DFT results

BeCd2SeTe2 (100) surface (No. 119), 6.4 Å thick by r²SCAN → calculated minimum vertical band gap 1.829 eV
Rb2KCoH6 (No. 225), neutral hydrogen vacancy (V_H), relative to the pure elements, supercell of 40 atoms by r²SCAN+rVV10 → defect formation enthalpy ΔH_f 1.20 eV
ScAgSn (10-10) surface (No. 186), 3.9 Å thick by LDA → electronic density of states near the Fermi level (within about 0.2 eV) 1.256 states/eV per atom
ZnTe (No. 166), neutral tellurium vacancy (V_Te), 28-atom cell, Te-rich growth conditions by PET-OMat-S+D3(BJ) (machine-learned potential) → defect formation enthalpy ΔH_f 2.23 eV
Sc5Co2As (Fmmm), neutral Sc vacancy (9-fold site), 32-atom cell, from the pure elements by HSE06 (remark: doubtful: it includes the strain energy of another functional's geometry) → defect formation enthalpy ΔH_f 1.05 eV
V2TiMoO8 (Cmm2) by PET-OMat-S (machine-learned potential) → bulk elastic modulus 206 GPa
SbNbSe4 (No. 12), freestanding sheet, layer count 2 by rev-vdW-DF2 (remark: doubtful: the cells may differ in a second way, such as a distortion that only some of them made, so their differences needn't come from the stated change) → electronic density of states near the Fermi level (within about 0.2 eV) 0.185 states/eV per atom
Ti3TaC2N2 (11-20) surface (No. 166), 7.6 Å thick by rev-vdW-DF2 → calculated electronic band gap 0.00 eV
Ir2Sn (Pnma) by HSE06 → calculated electronic band gap 0.00 eV
Li8Pb3 (C2/m), Ge substituting for Pb (14-fold site), 1 in 9 by r²SCAN+SOC → electronic density of states near the Fermi level (within about 0.4 eV) 0.205 states/eV per atom
TiCo (No. 221), substitutional aluminum impurity at the cobalt site (Al_Co), 1/16 substitution by r²SCAN → electronic density of states near the Fermi level (within about 0.4 eV) 0.664 states/eV per atom, spin polarisation near the Fermi level 60.88 %, total magnetization of the cell 13.82 μB, largest atomic spin magnetic moment 1.342 μB
SnGeSi4N8 (No. 6) by MACE-MPA-0 (machine-learned potential) → enthalpy of formation -0.71 eV atom⁻¹
CaTaNO2 (No. 140) by HSEsol → calculated electronic band gap 2.25 eV [experiment: CaTaNO2 (orthorhombic perovskite, Pnma): band gap = 2.47 eV (powder, UV-vis diffuse reflectance)]
Sc4BBi2 (I4/mmm), (001) surface, 15.0 Å film by r²SCAN+SOC → surface energy 0.53 J/m²
Nb2Mo2S7Se (No. 156) by HSE06+D3(BJ) → electronic density of states near the Fermi level (within about 0.4 eV) 0.282 states/eV per atom
Ti2Cr2CN3 (11-20) surface (No. 166), 4.4 Å thick by r²SCAN → magnetic moment per atom 0.40 μB/atom